First-principles data

ordered In₀.₈₇₅Al₀.₁₂₅P [#216] | r²SCAN+rVV10 | formation energy from the elements -0.39 eV atom⁻¹
CuGaTe₁.₂₅Se₀.₇₅ [#122], randomly mixed alloy | r²SCAN+rVV10 | formation energy from the elements -0.39 eV atom⁻¹
Ni₀.₉₃₈Zn₀.₀₆₂O [#225], randomly mixed alloy | r²SCAN+U | formation energy from the elements -1.25 eV atom⁻¹
bismuth diselenide [#12] | r²SCAN+rVV10 | formation energy from the elements -0.30 eV atom⁻¹
Sr₂Mg₀.₇₅Ca₀.₂₅WO₆ [#87], randomly mixed alloy | r²SCAN (remark: The cell didn't keep the structure that is given, since the atoms of one kind of site moved 0.30 Å together, so its values are those of a distorted form) | formation energy from the elements -3.02 eV atom⁻¹
Y₄AlN₃ [#194] | r²SCAN | formation energy from the elements -1.51 eV atom⁻¹
CaV₁.₇₅Sc₀.₂₅O₄ [#14], randomly mixed alloy | r²SCAN+U | formation energy from the elements -2.92 eV atom⁻¹
theta-Fe4Al13 [C2/m] | r²SCAN | formation energy from the elements -0.22 eV atom⁻¹
copper iron tin sulphide [#111] | r²SCAN | formation energy from the elements -0.48 eV atom⁻¹; vs experiment: Cu2FeSnS4 (I-42m): formation enthalpy -417.3 kJ/mol (298.15 K, calorimetry of reaction from binary sulfides)
orthorhombic magnesium silicon nitride [#33] | r²SCAN | formation energy from the elements -1.37 eV atom⁻¹
YPd₀.₄₇₆Ni₀.₅₂₄Al [#189], randomly mixed alloy | r²SCAN | formation energy from the elements -0.74 eV atom⁻¹
BaZr₀.₂₅Nb₀.₇₅O₃ [#221], randomly mixed alloy | r²SCAN | formation energy from the elements -3.23 eV atom⁻¹
Y₀.₂₅Sc₀.₇₅B₂ [#191], randomly mixed alloy | r²SCAN | formation energy from the elements -0.81 eV atom⁻¹
VTe₄ [#124] | r²SCAN+rVV10 | formation energy from the elements -0.24 eV atom⁻¹
Co₀.₄₉₂Rh₀.₅₀₈ [#225], randomly mixed alloy | r²SCAN | formation energy from the elements 0.04 eV atom⁻¹
BaMnP2O7 [P21/c] | r²SCAN+U | formation energy from the elements -2.80 eV atom⁻¹
Ta₁.₇₅V₀.₂₅O₅ [#15], randomly mixed alloy | r²SCAN | formation energy from the elements -3.00 eV atom⁻¹
UTeS [#62] | r²SCAN | formation energy from the elements -1.47 eV atom⁻¹
La0.875Sc0.125VO4 [I41/amd], random alloy | r²SCAN | formation energy from the elements -3.25 eV atom⁻¹
TaPd₂ [#71] | r²SCAN | formation energy from the elements -0.46 eV atom⁻¹
Sc₂ZrO [#194] | r²SCAN | formation energy from the elements -1.58 eV atom⁻¹
CaV4O9 [P4/n] | r²SCAN+U | formation energy from the elements -2.66 eV atom⁻¹
InTe [C2/m] | r²SCAN+rVV10 | formation energy from the elements -0.43 eV atom⁻¹; vs experiment: InTe (I4/mcm): formation enthalpy -17.2 kcal/mol (298 K)
C₉H₆DyN₃O₇ [#2] | r²SCAN+rVV10 | formation energy from the elements -0.85 eV atom⁻¹
chromium titanium aluminium carbide [#194] | r²SCAN | formation energy from the elements -0.43 eV atom⁻¹
ZnGe₀.₈₇₅Si₀.₁₂₅P₂ [#122], randomly mixed alloy | r²SCAN | formation energy from the elements -0.30 eV atom⁻¹
MgSe0.378S0.622 [F-43m], random alloy | r²SCAN+rVV10 | formation energy from the elements -1.56 eV atom⁻¹
Pb₀.₇₃₃Ag₀.₂₆₇Te [#225], randomly mixed alloy | r²SCAN+rVV10 | formation energy from the elements -0.31 eV atom⁻¹
Bi₃SbGeTe₇ [#164], randomly mixed alloy | r²SCAN+rVV10 | formation energy from the elements -0.20 eV atom⁻¹
Ga0.75V0.25N [P63mc], random alloy | r²SCAN | formation energy from the elements -0.67 eV atom⁻¹
Zr₇S₁₂ [#2] | r²SCAN | formation energy from the elements -1.82 eV atom⁻¹
Pt₀.₉₅Mo₀.₀₅Se₂ [#164], randomly mixed alloy | r²SCAN+rVV10 | formation energy from the elements -0.43 eV atom⁻¹